## SnSiGe2 in Cm
PET-OMAD-S (machine-learned potential) results
energy of formation: 0.06 eV/atom

## MoNbSe2Te2 in P3m1, Mo-site vanadium, sublattice concentration 1/4
rev-vdW-DF2 results
lattice constant a: 3.499 Å
lattice constant c: 13.39 Å
mean distance from the doped site to its 6 nearest neighbours: 2.609 Å
change in volume per atom: -0.170 %

## TaTiHfN3 in P3m1, (11-20) surface, 7.7 Å thin film
PET-OMAD-S (machine-learned potential) results
surface energy: 2.59 J/m2

## 3C-SiC, (110) surface, 15.4 Å thick hydrogen-passivated film
rSCAN results
electron affinity: 3.25 eV

## zinc-blende BeSe in F-43m, neutral Be on the Se site, 54-atom supercell
r2SCAN+D3(BJ) results
calculated widest gap near the Fermi level: 0.923 eV
calculated gap between filled and empty levels: 0.000 eV
lab value: undoped BeSe (F-43m): band gap = 4.2 eV

## 2H-WS2, 2D form, 3L
rev-vdW-DF2 results
ionization energy: 5.43 eV
lab value: WS2 (R3m): ionisation energy = 5.74 eV (film, 1 layer)

## chalcopyrite MgGeP2
r2SCAN results
calculated band gap: 1.74 eV
lab value: MgGeP2 (sphalerite, F-43m): band gap = 2.0 eV

## Co2LiS2O2 in Cm, O-site P (site 2 of 3), doped with 25% phosphorus
PBEsol results
lattice constant a: 11.24 Å
lattice constant b: 6.090 Å
lattice constant c: 6.315 Å
mean distance from the doped site to its 4 nearest neighbours: 2.241 Å
change in volume per atom: 8.245 %

## Ta3SbO10 in Pm, neutral O vacancy (site 6 of 10), 28-site supercell, all Δμ = 0 relative to the elemental phases
PBEsol results
defect formation energy: 3.92 eV

## KSbSe2 in P2/c
PET-MAD-S 1.6 (machine-learned potential) results
volume: 33.2 Å³/atom
lab value: KSbSe2 (P-1): volume = 30.48 Å³/atom (diffraction)

## 4H-Ge in P63/mmc, Ga substituting for Ge (site 2 of 2), under -3% of biaxial strain in the (0001) plane, 3.12% Ga
PBE results
calculated gap between filled and empty levels: 0.000 eV

## GeSb2Se2Te2 in R3m, neutral Te vacancy (3-fold site), 28-site supercell, all Δμ = 0 relative to the elemental phases
LDA results
remark: doubtful: it includes the strain energy of another functional's geometry
defect formation energy: 1.71 eV